Calculated properties

Task: estimate the GGA-PBE result for MoCu5 [P6322].
Answer: volume 12.7 Å³/atom

Task: estimate the GGA-PBE result for PdPtGe [Pm] (+0.8% biaxial strain in the (010) plane).
Answer: lattice constant a 6.796 Å, lattice constant b 3.486 Å, lattice constant c 6.834 Å, density 13.25 g/cm³, mean distance to the nearest neighbour 2.546 Å and shortest distance from Pt to its first shell of neighbours 2.491 Å

Q: What does MACE-MPA-0+D3(BJ) (machine-learned potential) give for Sr2ZrSnO6 [P4/m]?
A: The volume is 13.8 Å³/atom.

Task: estimate the rev-vdW-DF2 result for SnCdO$_2$ (tin cadmium oxide) [Aem2] (remark: doubtful: the gap is so narrow that the bands may be crossed or inverted).
Answer: calculated smallest direct gap 0.718 eV

Task: estimate the r²SCAN result for BaFe$_2$PbO$_6$ (barium iron lead oxide) [P4/mmm].
Answer: net moment 0.78 μB/atom

Task: estimate the LDA result for Mn$_2$Fe$_3$Ni$_7$ intermetallic [Fmmm] (-0.5% biaxial strain in the (001) plane).
Answer: density of states within about 0.4 eV of the Fermi level 1.250 states/eV per atom, spin polarisation near the Fermi level -0.07 % and largest spin moment on one atom 2.512 μB

Q: What does GGA-PBEsol give for AuB$_2$C$_2$Li [P-3m1]?
A: The volume is 10.3 Å³/atom.

Q: What does LDA give for PtNi$_3$ intermetallic [Pmmm] (+2.4% uniaxial strain along [010])?
A: The density of states within about 0.2 eV of the Fermi level is 1.689 states/eV per atom, the spin polarisation near the Fermi level is -64.20 % and the largest spin moment on one atom is 0.663 μB.

Q: What does PET-OMat-S (machine-learned potential) give for ZrPd6Ge3Si3 [P-6m2] (remark: without LO-TO splitting)?
A: The top optical phonon is 385 cm-1.

Task: estimate the GGA-PBEsol result for AlAsGa$_2$N$_2$ [P3m1].
Answer: density 5.218 g/cm³, mean distance to the nearest neighbour 2.022 Å, lattice constant a 3.390 Å, lattice constant c 17.23 Å and mean distance from the As site to its 4 nearest neighbours 2.353 Å

Q: What does rev-vdW-DF2 give for AlCNi$_3$ [Pm-3m]?
A: The density of states within about 0.2 eV of the Fermi level is 0.407 states/eV per atom.

Task: estimate the MS2 result for MnGaSe2I [P2/m] (on the lattice of MnGaSe2Br).
Answer: density of states within about 0.2 eV of the Fermi level 0.142 states/eV per atom, spin polarisation near the Fermi level 21.57 % and largest spin moment on one atom 4.343 μB

Task: estimate the GGA-PBE result for ZrTiV2Si4 [Pmm2].
Answer: energy of formation -0.41 eV/atom

Q: What does GGA-PBEsol give for As$_2$In$_3$P [Imm2] (remark: doubtful: it includes the strain energy of another functional's geometry)?
A: The energy of formation is -0.19 eV/atom.

Task: estimate the PET-OMat-S (machine-learned potential) result for Cu$_2$Mn$_3$VO$_8$ (copper manganese vanadium oxide) [R-3m].
Answer: lowest optical phonon at the zone centre (negative if imaginary) -292.5 cm⁻¹

Q: What does GW (G0W0@PBE) give for ordered InP$_{0.5}$As$_{0.5}$ [P-4m2]?
A: The calculated band gap is 0.59 eV.

Task: estimate the Stillinger-Weber (force field) result for a two-dimensional structure of ordered W$_{0.5}$Mo$_{0.5}$S$_2$ (+1.5% uniaxial strain in its plane, at right angles to a shortest lattice vector).
Answer: energy relative to the unstrained cell 2.134 meV/atom and uniaxial stress, positive in tension 1.607 N/m

Q: What does GGA-PBE give for MnZn4S5 [P3m1] (-2.4% biaxial strain in the (11-20) plane) (remark: doubtful: the gap is so narrow that the bands may be inverted)?
A: The hole mass (harmonic mean over directions) is 0.676 m_e.

Task: estimate the GGA-PBEsol result for InGaAlSb3 [Imm2] (-2% biaxial strain in the (100) plane).
Answer: energy relative to the unstrained cell 7.764 meV/atom and mean in-plane stress, positive in tension -2.049 GPa

Task: estimate the PBE+D3(BJ) result for CCa$_4$I$_4$ [I4/mmm] (at 4.5 GPa).
Answer: volume 25.8 Å³/atom

Q: What does GGA-PBEsol give for ZrSc$_5$N$_6$ (zirconium scandium nitride) [C2/m] (remark: doubtful: it includes the strain energy of another functional's geometry)?
A: The energy of formation is -2.10 eV/atom.

Task: estimate the rVV10 result for VS$_2$ (vanadium sulfide) [P-3m1] (remark: without LO-TO splitting).
Answer: top optical phonon 414 cm-1
In experiments on it, the highest zone-centre phonon is 390 cm⁻¹ (powder, 5 K, far-infrared absorption in a CsI pellet).

Task: estimate the LDA result for ordered ZnS$_{0.4}$Se$_{0.2}$Te$_{0.4}$ [F222].
Answer: energy relative to the Imm2 order 3.342 meV/atom

Task: estimate the GGA-PBE result for theta-Ni$_2$Si [P6$_3$/mmc].
Answer: density 7.303 g/cm³, mean distance to the nearest neighbour 2.338 Å, lattice constant a 3.913 Å, lattice constant c 4.989 Å and mean distance from the Ni site to its 8 nearest neighbours 2.499 Å
In the lab, it shows a density of 7.91 g/cm³ (θ, hexagonal, high-temperature) and a = 3.805, c = 4.89 Å (θ (Ni2In type)).

Q: What does GGA-PBEsol give for TiNbAl2 [Cmmm]?
A: The energy of formation is -0.37 eV/atom.

Task: estimate the PBE0@PBE result for CdClHO [P6$_3$mc].
Answer: calculated band gap 4.61 eV

Task: estimate the GGA-PBEsol result for ordered Ge$_{0.75}$Si$_{0.25}$O$_2$ [R-3] (+0.8% uniaxial strain along [1-100]).
Answer: hole mass (harmonic mean over directions) 0.847 m_e, energy relative to the unstrained cell 0.592 meV/atom and uniaxial stress, positive in tension 3.511 GPa

Q: What does AM05 give for ordered InP$_{0.8}$As$_{0.2}$ [Cm]?
A: The hole mass (harmonic mean over directions) is 0.094 m_e.

Q: What does PET-OMat-S (machine-learned potential) give for Y2Co2AlAs [P4mm]?
A: The shear modulus (Hill average) is 39.65 GPa, the Young's modulus (Hill average) is 99.51 GPa, the elastic constant C11 is 119.2 GPa, the elastic constant C12 is 17.10 GPa, the elastic constant C13 is 60.44 GPa and the elastic constant C33 is 101.1 GPa.

Task: estimate the GGA-PBEsol result for Sr2HfPbO6 [Fm-3m].
Answer: Poisson's ratio (Hill average) 0.287, longitudinal speed of sound in a polycrystal 5.737 km/s, transverse speed of sound in a polycrystal 3.137 km/s and elastic Debye temperature 428.4 K

Task: estimate the LDA result for Sn5SiGe6 [P3m1] (-3% biaxial strain in the (11-20) plane, other dimensions held).
Answer: calculated band gap 0.00 eV

Q: What does GGA-PBE give for AuCoSn$_2$ intermetallic [R3]?
A: The density is 10.16 g/cm³, the mean distance to the nearest neighbour is 2.624 Å, the lattice constant a is 7.227 Å, the lattice constant c is 16.05 Å and the mean distance from the Co site to its 8 nearest neighbours is 2.680 Å.